Simulation summary

When intermetallic RuCo2CuAl4 (I4/mmm) (biaxially strained by +1.5% in the (001) plane) is calculated with DFT-r2SCAN, the volume is 12.3 A^3/atom.
We ran DFT-PBEsol on TlVF8 (Amm2) (+2% uniaxial strain along [001]) and found that its me* is 0.50 m0.
When ruthenium zirconium niobium nitride (RuZrNbN2) (R3m) is calculated with DFT-r2SCAN, the lattice parameter a is 3.134 Å, the c is 21.98 Å, the density ρ is 8.345 g/cc, the mean NN distance is 2.142 Å, the shortest Ru nearest-neighbour distance is 2.020 Å and the largest Ru–ligand distance in the first coordination shell is 2.020 Å.
We ran B1WC on YSO (Cm) and found that its calculated energy band gap is 3.59 eV.
We ran HISS on Zn2SeO (P-4m2) and found that its me* is 0.18 m0.
We ran rev-vdW-DF2 on TaSe2 (R-3m) (+0.8% biaxial strain in the (0001) plane) and found that its volume is 22.6 A^3/atom. In experiments on unstrained TaSe2 (P63/mmc), the volume is 21.75 Å³/atom (diffraction).
When ZnY2GeN4 (I-42m) is calculated with DFT-PBEsol, the calculated minimum vertical band gap is 1.724 eV.
We ran DFT-r2SCAN on Zr2Ti5C3N4 (R3m) (+2.4% biaxial strain in the (0001) plane) and found that its lattice parameter a is 3.186 Å, its c is 52.38 Å, its density ρ is 5.561 g/cc, its mean NN distance is 2.197 Å, its shortest Zr nearest-neighbour distance is 2.257 Å and its largest Zr–ligand distance in the first coordination shell is 2.339 Å.